DFT results

| crystal | symmetry | system | experimental value | method | remark | result |
|---|---|---|---|---|---|---|
| α-Zn3V2O8 | - | substitutional phosphorus on the zinc site (P_Zn) (site 1 of 2), 1 of 6 replaced | - | DFT-r2SCAN | - | lattice constant a 5.886 Å; lattice constant b 11.74 Å; lattice constant c 8.041 Å; mean distance from the doped site to its 6 nearest neighbours 1.738 Å; change in volume per atom -3.547 % |
| LaW8C9 | R3m, rhombohedral | dopants close together | - | DFT-r2SCAN | - | lattice constant a 8.986 Å; lattice constant c 17.21 Å; shortest distance between the two La atoms 2.787 Å |
| Ba3Ta2O8 | R-3m, rhombohedral | substitutional titanium on the tantalum site (TiTa), 1 of 4 replaced | - | DFT-r2SCAN | - | lattice constant a 6.048 Å; lattice constant c 21.35 Å; mean distance from the doped site to its 4 nearest neighbours 1.815 Å; change in volume per atom -0.824 % |
| A15 Nb3Sb | - | - | a = 5.264 Å (diffraction), density = 8.83 g/cm³ (β-W) | DFT-r2SCAN | - | lattice constant a 5.278 Å; density 9.047 g/cm³; mean distance to the nearest neighbour 2.717 Å; mean distance from Sb to its 12 nearest neighbours 2.950 Å |
| USi3 | Pm-3m | Gd substituting for U, 1 in 8 | - | DFT-PBEsol | - | lattice constant a 3.995 Å; mean distance from the doped site to its 12 nearest neighbours 2.837 Å; change in volume per atom 0.754 % |
| Zr6RhSn | Pm-3, cubic | - | - | DFT-r2SCAN | - | lattice constant a 5.523 Å |
| Y2Rh3Cu | R-3m, rhombohedral | - | - | DFT-r2SCAN | - | lattice constant a 5.404 Å; lattice constant c 12.24 Å |
| MgAl2O4 | Cmcm | Fe substituting for Mg, 1 in 6 | - | DFT-r2SCAN | - | lattice constant a 2.778 Å; lattice constant b 9.186 Å; lattice constant c 9.384 Å; mean distance from the doped site to its 6 nearest neighbours 2.164 Å; change in volume per atom 0.401 % |
| B8 AlAs | - | substitutional vanadium on the aluminum site, 1 of 36 replaced | - | DFT-r2SCAN | - | lattice constant a 3.760 Å; lattice constant c 5.895 Å; mean distance from the doped site to its 6 nearest neighbours 2.626 Å; change in volume per atom -0.134 % |
| BaSiSe3 | C2/m, monoclinic | substitutional aluminum on the silicon site (AlSi), 1 of 8 replaced | - | DFT-r2SCAN | - | lattice constant a 11.41 Å; lattice constant b 9.568 Å; lattice constant c 5.325 Å; mean distance from the doped site to its 4 nearest neighbours 2.369 Å; change in volume per atom -0.416 % |
| BeSe8 | P1, triclinic | dopant pair: middle | - | rev-vdW-DF2 | - | lattice constant a 6.860 Å; lattice constant b 7.259 Å; lattice constant c 9.818 Å; shortest distance between the two Be atoms 3.376 Å |
| Ag4Zn | C2/m, monoclinic | substitutional lithium on the silver site (LiAg) (next to 8 Ag and 4 Zn), 1 of 28 replaced | - | DFT-r2SCAN | - | lattice constant a 4.854 Å; lattice constant b 14.65 Å; lattice constant c 2.907 Å; mean distance from the doped site to its 12 nearest neighbours 2.833 Å; change in volume per atom -0.449 % |
| Hf8Zn11GaAl12 | Fmmm, orthorhombic | - | - | DFT-r2SCAN | - | lattice constant a 8.058 Å; lattice constant b 16.01 Å; lattice constant c 16.11 Å |
| TiNb2N3 | P-6m2, hexagonal | substitutional carbon on the nitrogen site (CN) (next to 6 Nb), 1 of 12 replaced | - | DFT-r2SCAN | - | lattice constant a 2.946 Å; lattice constant c 8.414 Å; mean distance from the doped site to its 6 nearest neighbours 2.224 Å; change in volume per atom 0.532 % |
| SrRuIrGa2 | I-4m2, tetragonal | - | - | DFT-r2SCAN | - | lattice constant a 4.292 Å; lattice constant c 10.42 Å |
| TiCo8 | I4/mmm | - | - | DFT-r2SCAN | doubtful | lattice constant a 7.556 Å; lattice constant c 3.549 Å; density 8.512 g/cm³; mean distance to the nearest neighbour 2.435 Å; shortest distance between two atoms 2.414 Å |
| Rh7Pt | Fm-3m | - | - | DFT-r2SCAN | - | lattice constant a 7.635 Å |
| In3Ga21Te10Br2S12 | P31m, trigonal | dopant pair: middle | - | rVV10 | - | lattice constant a 6.802 Å; lattice constant c 33.11 Å; shortest distance between the two Br atoms 4.579 Å |
| Ca4Sn2N | I41/amd | C substituting for N, 1 in 4 | - | DFT-r2SCAN | - | lattice constant a 4.914 Å; lattice constant c 28.88 Å; mean distance from the doped site to its 6 nearest neighbours 2.462 Å; change in volume per atom 1.452 % |
| B11 TiAu | P4/nmm, tetragonal | substitutional zirconium on the gold site (ZrAu), 1 of 16 replaced | - | DFT-r2SCAN | - | lattice constant a 3.345 Å; lattice constant c 6.073 Å; mean distance from the doped site to its 14 nearest neighbours 3.028 Å; change in volume per atom 0.956 % |
| Rb2TaSCl5 | I4mm | - | - | DFT-r2SCAN | - | lattice constant a 7.042 Å; lattice constant c 10.44 Å |
| Mg5Sb | Cmmm, orthorhombic | - | - | DFT-r2SCAN | - | lattice constant a 4.419 Å; lattice constant b 14.02 Å; lattice constant c 4.369 Å |
| Zn4S2SeTe | Pm, monoclinic | biaxially strained by -2.4% in the (001) plane ({10-10} in parent hexagonal indices) | - | DFT-PBEsol | - | lattice constant a 6.349 Å; lattice constant b 3.866 Å; lattice constant c 6.992 Å |
| K2SnSe3 | P-1, triclinic | - | - | DFT-HSE06 | - | lattice constant a 6.975 Å; lattice constant b 7.728 Å; lattice constant c 8.794 Å |
| L12 Pt3Ag | Pm-3m, cubic | substitutional zinc on the platinum site (ZnPt), 1 of 24 replaced | - | DFT-r2SCAN | - | lattice constant a 3.968 Å; mean distance from the doped site to its 12 nearest neighbours 2.783 Å; change in volume per atom -0.235 % |
| Ti2Co6B | Fm-3m | - | - | DFT-r2SCAN | doubtful | lattice constant a 7.291 Å; density 7.886 g/cm³; mean distance to the nearest neighbour 2.058 Å; shortest distance between two atoms 1.909 Å |
| Zr2TiPdNi3As4 | Pm, monoclinic | substitutional iridium on the palladium site (IrPd), 1 of 4 replaced | - | DFT-r2SCAN | - | lattice constant a 6.394 Å; lattice constant b 3.793 Å; lattice constant c 7.296 Å; mean distance from the doped site to its 10 nearest neighbours 2.738 Å; change in volume per atom -0.289 % |
| Sn3Ge8Si | Cm, monoclinic | - | - | DFT-r2SCAN | - | lattice constant a 15.46 Å; lattice constant b 4.134 Å; lattice constant c 9.921 Å |
| In2Al2PAs3 | Amm2 | Sn substituting for As (site 1 of 2), 1 in 12 | - | DFT-r2SCAN | - | lattice constant a 4.084 Å; lattice constant b 8.347 Å; lattice constant c 11.84 Å; mean distance from the doped site to its 4 nearest neighbours 2.694 Å; change in volume per atom 1.597 % |
| Y2Ni2Sn | - | (010) surface slab, thickness t ≈ 11 Å | - | DFT-PBEsol | - | lattice constant a 4.218 Å; lattice constant b 8.218 Å; mean distance to the nearest neighbour 2.595 Å; height between the outermost atoms 10.19 Å |
| ScCuGa2 | P4/mmm | Hf substituting for Sc, 1 in 8 | - | DFT-r2SCAN | - | lattice constant a 3.993 Å; lattice constant c 3.972 Å; mean distance from the doped site to its 12 nearest neighbours 2.818 Å; change in volume per atom -0.263 % |
| BiO2 | Pnna, orthorhombic | substitutional arsenic on the bismuth site (AsBi) (site 1 of 2), 1 of 16 replaced | - | DFT-r2SCAN | - | lattice constant a 5.737 Å; lattice constant b 12.07 Å; lattice constant c 5.092 Å; mean distance from the doped site to its 6 nearest neighbours 2.336 Å; change in volume per atom -1.298 % |